First-principles data

formula, symmetry, case, functional, remark, result, measured
La2PdCuZn4, Amm2, -, r2SCAN meta-GGA, -, unit-cell parameter a 7.241 Å; unit cell dimension b 4.350 Å; cell length c 9.889 Å; crystal density 7.561 g/cm3; average nearest-neighbor distance ⟨dNN⟩ 2.671 Å, -
tetragonal CdMgTe₂, No. 115, under biaxial strain of -1.5% in the (001) plane, r2SCAN meta-GGA, -, unit-cell parameter a 4.542 Å; cell length c 6.612 Å; crystal density 4.771 g/cm3; average nearest-neighbor distance ⟨dNN⟩ 2.798 Å; shortest Cd–X distance (X in the first shell) 2.832 Å; longest Cd bond length in the first coordination shell 2.832 Å, -
α-SrSiO3, C2/c, +1.6% biaxial strain in the (100) plane, HSE06 hybrid DFT, -, unit-cell parameter a 12.26 Å; unit cell dimension b 7.283 Å; cell length c 11.07 Å; crystal density 3.560 g/cm3; average nearest-neighbor distance ⟨dNN⟩ 1.786 Å; shortest O–X distance (X in the first shell) 1.595 Å, "SrSiO3 (C2/c): a = 12.305, b = 7.129, c = 10.861 Å (single crystal, single-crystal diffraction, on the paper's own axes); unstrained SrSiO3 (monoclinic, C2/c): density 3.65 g/cm³"
trigonal Ag₂BaS₂, No. 164, -, r2SCAN meta-GGA, -, unit-cell parameter a 4.381 Å; cell length c 7.238 Å; crystal density 5.758 g/cm3; average nearest-neighbor distance ⟨dNN⟩ 2.758 Å, "a = 4.386, c = 7.194 Å (X-ray diffraction)"
Rh2O3(II)-type gallium sesquioxide, -, under biaxial strain of +1% in the (010) plane, HSE06 hybrid DFT, -, unit-cell parameter a 7.423 Å; unit cell dimension b 4.955 Å; cell length c 5.156 Å; crystal density 6.564 g/cm3; average nearest-neighbor distance ⟨dNN⟩ 1.934 Å; shortest Ga–X distance (X in the first shell) 1.933 Å, unstrained Ga2O3 (hexagonal): density 6.44 g/cm³
tetragonal WCr₃Sb₈, No. 89, under biaxial strain of -2.4% in the (110) plane, r2SCAN meta-GGA, -, unit-cell parameter a 6.596 Å; cell length c 5.835 Å; crystal density 8.600 g/cm3; average nearest-neighbor distance ⟨dNN⟩ 2.848 Å; shortest Cr–X distance (X in the first shell) 2.854 Å; longest Cr bond length in the first coordination shell 2.974 Å, -
tetragonal SnZnNa₂Te₄, No. 82, -, r2SCAN meta-GGA, -, unit-cell parameter a 7.216 Å; cell length c 11.04 Å; crystal density 4.280 g/cm3; average nearest-neighbor distance ⟨dNN⟩ 2.777 Å, -
monoclinic GaBNSb, No. 8, -, r2SCAN meta-GGA, -, unit-cell parameter a 5.984 Å; unit cell dimension b 3.457 Å; cell length c 5.833 Å; crystal density 5.954 g/cm3; average nearest-neighbor distance ⟨dNN⟩ 1.861 Å; average distance between Sb and its 3 nearest neighbours 2.234 Å, -
TiSiC2, P-4m2, -, r2SCAN meta-GGA, -, unit-cell parameter a 3.190 Å; cell length c 4.619 Å; crystal density 3.532 g/cm3; average nearest-neighbor distance ⟨dNN⟩ 1.942 Å; shortest C–X distance (X in the first shell) 1.913 Å; longest C bond length in the first coordination shell 2.029 Å, -
cubic CuFeHf₂, No. 225, -, r2SCAN meta-GGA, -, unit-cell parameter a 6.382 Å; crystal density 12.17 g/cm3; average nearest-neighbor distance ⟨dNN⟩ 2.763 Å, -
AuSbTe, C2/c, -, r2SCAN meta-GGA, doubtful: two programs disagree under PBEsol, unit-cell parameter a 12.10 Å; unit cell dimension b 4.669 Å, "a = 11.947, b = 4.481, c = 12.335 Å (single crystal, single-crystal X-ray diffraction, on the paper's own axes)"
trigonal SnTlScBr₆, No. 149, -1.5% uniaxial strain parallel to [1-100], r2SCAN meta-GGA, -, unit-cell parameter a 7.296 Å; cell length c 7.000 Å; crystal density 4.306 g/cm3; average nearest-neighbor distance ⟨dNN⟩ 2.768 Å; shortest Sc–X distance (X in the first shell) 2.662 Å; longest Sc bond length in the first coordination shell 2.671 Å, -
orthorhombic Si₂S, No. 63, pressure: 2 GPa, r2SCAN+rVV10, -, unit-cell parameter a 3.857 Å; unit cell dimension b 18.22 Å; cell length c 3.454 Å; crystal density 2.415 g/cm3; average nearest-neighbor distance ⟨dNN⟩ 2.208 Å; avg. NN distance at the S site (2 neighbors) 2.175 Å, -
monoclinic Al₂Ag₂Mg, No. 12, under biaxial strain of +3.6% in the (001) plane, r2SCAN meta-GGA, -, unit-cell parameter a 13.74 Å; unit cell dimension b 4.615 Å; cell length c 2.981 Å; crystal density 5.443 g/cm3; average nearest-neighbor distance ⟨dNN⟩ 2.770 Å; shortest Ag–X distance (X in the first shell) 2.729 Å, -
monoclinic SnCdCu₂S₂Se₂, No. 5, under biaxial strain of +1.5% in the (001) plane, r2SCAN meta-GGA, -, unit-cell parameter a 12.70 Å; unit cell dimension b 5.792 Å; cell length c 5.632 Å; crystal density 5.214 g/cm3; average nearest-neighbor distance ⟨dNN⟩ 2.393 Å; shortest S–X distance (X in the first shell) 2.294 Å, -
theta-Al2Cu, I4/mcm, -, r2SCAN meta-GGA, -, unit-cell parameter a 5.987 Å; cell length c 4.813 Å; crystal density 4.524 g/cm3; average nearest-neighbor distance ⟨dNN⟩ 2.504 Å; shortest distance between copper and a neighbouring atom 2.407 Å, "a = 6.062, c = 4.89 Å (tetragonal), density 4.36 g/cm³ (θ)"
trigonal Zr₂YN₃, No. 164, -, GGA-PBEsol, -, unit-cell parameter a 3.275 Å; cell length c 8.064 Å; crystal density 6.949 g/cm3; average nearest-neighbor distance ⟨dNN⟩ 2.299 Å, -
tetragonal PtPd₂V, No. 123, -, r2SCAN meta-GGA, -, unit-cell parameter a 3.860 Å; cell length c 3.924 Å; crystal density 13.03 g/cm3; average nearest-neighbor distance ⟨dNN⟩ 2.729 Å; shortest V–X distance (X in the first shell) 2.729 Å; longest V bond length in the first coordination shell 2.752 Å, -
cubic CdSrCs₂Cl₆, No. 225, -, r2SCAN meta-GGA, -, unit-cell parameter a 10.91 Å; crystal density 3.471 g/cm3; average nearest-neighbor distance ⟨dNN⟩ 2.890 Å; shortest Cs–X distance (X in the first shell) 3.859 Å; longest Cs bond length in the first coordination shell 3.859 Å, -
tetragonal NbTiN₂, No. 141, -, r2SCAN meta-GGA, -, unit-cell parameter a 4.332 Å; cell length c 8.644 Å; crystal density 6.912 g/cm3; average nearest-neighbor distance ⟨dNN⟩ 2.127 Å, -
PtPd2In, P4/mmm, -, r2SCAN meta-GGA, -, unit-cell parameter a 4.040 Å; cell length c 3.948 Å; crystal density 13.47 g/cm3; average nearest-neighbor distance ⟨dNN⟩ 2.825 Å, -
Sc4AgAl3, Pmmm, -, r2SCAN meta-GGA, -, unit-cell parameter a 3.414 Å; unit cell dimension b 4.777 Å; cell length c 9.574 Å; crystal density 3.921 g/cm3; average nearest-neighbor distance ⟨dNN⟩ 2.934 Å, -
GeSi2C3, Cm, +1% biaxial strain in the (001) plane, GGA-PBEsol, -, unit-cell parameter a 10.54 Å; unit cell dimension b 3.161 Å; cell length c 4.560 Å; crystal density 3.994 g/cm3; average nearest-neighbor distance ⟨dNN⟩ 1.771 Å; shortest Si–X distance (X in the first shell) 1.923 Å, -
cubic NiIrZrMg, No. 216, -, r2SCAN meta-GGA, -, unit-cell parameter a 6.319 Å; crystal density 9.647 g/cm3; average nearest-neighbor distance ⟨dNN⟩ 2.736 Å, -